Simulation summary

Crystal  Symmetry  Case  lab value  Method  Result
Ta2O5  Cmmm  +1.5% biaxial strain in the (001) plane  unstrained Ta2O5 (Amm2): band gap 4.0 eV (powder, diffuse reflectance)  HSE06@PBE  computed E_gap 3.92 eV
AlNiCo2  C2/m  -  -  PBE  average DOS within approximately ±0.2 eV of the Fermi level 1.239 states/eV per atom; average Fermi velocity 2.210 10⁵ m/s; spin polarization P close to the Fermi level -62.76 %; maximum local spin moment 1.382 Bohr magnetons
Ru3VZr2Si3  Amm2  (001) in-plane biaxial strain of +2.4%  -  PBEsol  average DOS within approximately ±0.2 eV of the Fermi level 0.698 states/eV per atom; spin polarization P close to the Fermi level 23.17 %; maximum local spin moment 0.935 Bohr magnetons
MoWTe4  -  2D sheet  -  LAK  E_vac − E_CBM 3.43 eV